trigonal In4Co6AgAu (space group P3m1)
functional: r²SCAN
magnetic moment: 0.85 Bohr magnetons per atom

cubic NiUBa2O6 (space group Fm-3m)
functional: PBEsol+U
magnetic moment: 0.20 Bohr magnetons per atom

tetragonal SnMnSr (space group P4/nmm), at 1.5 GPa
functional: r²SCAN
magnetic moment: 0.00 Bohr magnetons per atom

cubic Ni7Mn (space group Fm-3m), at 4 GPa
functional: r²SCAN
magnetic moment: 1.04 Bohr magnetons per atom

tetragonal Ga2Ir2Fe2NbZr (space group P-4m2)
functional: PBEsol
magnetic moment: 0.13 Bohr magnetons per atom

trigonal Fe3SrBa2O9 (space group P-3m1), +0.75% shear strain between [11-20] and [1-100]
functional: r²SCAN
magnetic moment: 0.80 Bohr magnetons per atom

monoclinic VW2Se6 (space group C2/m)
functional: rev-vdW-DF2
magnetic moment: 0.06 Bohr magnetons per atom

MoP2 (space group Pa-3)
functional: PBEsol
magnetic moment: 0.63 Bohr magnetons per atom

tetragonal Pt6CrV (space group P4/mmm), -1.5% biaxial strain in the (001) plane
functional: HSE06
remark: doubtful: the cells may be in different spin or electronic states, so their differences needn't come from the stated change
magnetic moment: 0.55 Bohr magnetons per atom

tetragonal Fe2TeS6 (space group P42/mnm), at 20 GPa
functional: rSCAN
magnetic moment: 0.34 Bohr magnetons per atom

Ti2Cu3 (space group I4/mmm), +1% biaxial strain in the (001) plane
functional: vdW-DF-cx
remark: doubtful: the smearing may have much effect on the result
magnetic moment: 0.00 Bohr magnetons per atom

orthorhombic NiPt2Pd3Fe2 (space group Amm2), -3% uniaxial strain along [010]
functional: r²SCAN
magnetic moment: 1.04 Bohr magnetons per atom

cubic Co2Mn (space group Fd-3m)
functional: r²SCAN
magnetic moment: 2.46 Bohr magnetons per atom

tetragonal Ga4Ti2Er (space group I4/mmm)
functional: OFR2
magnetic moment: 0.39 Bohr magnetons per atom
expt.: saturation moment per atom = 1.286 μB (magnetisation)

tetragonal Ni2LaS4 (space group I41/a)
functional: vdW-DF
magnetic moment: 0.13 Bohr magnetons per atom

KOsF6 (space group R-3)
functional: vdW-DF-cx
magnetic moment: 0.38 Bohr magnetons per atom

Mn2CoSi3 (space group Cmmm)
functional: PBEsol
remark: not the ground state
magnetic moment: 0.66 Bohr magnetons per atom

orthorhombic CuZnPt2Mn4 (space group C222)
functional: PBEsol
magnetic moment: 0.02 Bohr magnetons per atom

tetragonal ordered Fe2Ga0.5Al2.5 (space group P4/mmm), spins alternating (110) planes
functional: PBEsol
magnetic moment: 0.00 Bohr magnetons per atom

orthorhombic Pt3Pd3Cr2 (space group Fmmm)
functional: HSE06
remark: not the ground state
magnetic moment: 0.14 Bohr magnetons per atom

monoclinic Ni10Pd4CoFe (space group C2/m), +1% uniaxial strain along [010], other dimensions held
functional: r²SCAN
magnetic moment: 0.83 Bohr magnetons per atom

monoclinic PtFe2 (space group C2/m), at 9 GPa
functional: LDA
magnetic moment: 1.84 Bohr magnetons per atom

monoclinic Cr2CoSe4 (space group C2/m), +1.5% biaxial strain in the (001) plane
functional: OFR2
magnetic moment: 1.00 Bohr magnetons per atom

Nb2Fe3Co (space group P63/mmc), at 12 GPa
functional: PBEsol
magnetic moment: 0.31 Bohr magnetons per atom

tetragonal GaCo5As (space group P4/mmm)
functional: WC
magnetic moment: 0.60 Bohr magnetons per atom

monoclinic V2OF5 (space group C2), -1.2% biaxial strain in the (001) plane
functional: r²SCAN
magnetic moment: 0.38 Bohr magnetons per atom

orthorhombic Ni2SbAsO8 (space group Imm2)
functional: r2SCAN+rVV10
magnetic moment: 0.17 Bohr magnetons per atom

monoclinic Fe2K6O5 (space group Cm), -0.8% uniaxial strain along [001]
functional: r²SCAN
magnetic moment: 0.00 Bohr magnetons per atom

Co2Mn3 (space group C2/m)
functional: AM05
remark: not the ground state
magnetic moment: 0.00 Bohr magnetons per atom

Ru5Al3 (space group Cmmm)
functional: PBEsol
magnetic moment: 0.00 Bohr magnetons per atom

MoFeCoGe (space group F-43m)
functional: r2SCAN+rVV10
magnetic moment: 0.73 Bohr magnetons per atom

orthorhombic Au5Cr3 (space group Cmmm), +3% biaxial strain in the (001) plane
functional: PBEsol
remark: not the ground state
magnetic moment: 1.52 Bohr magnetons per atom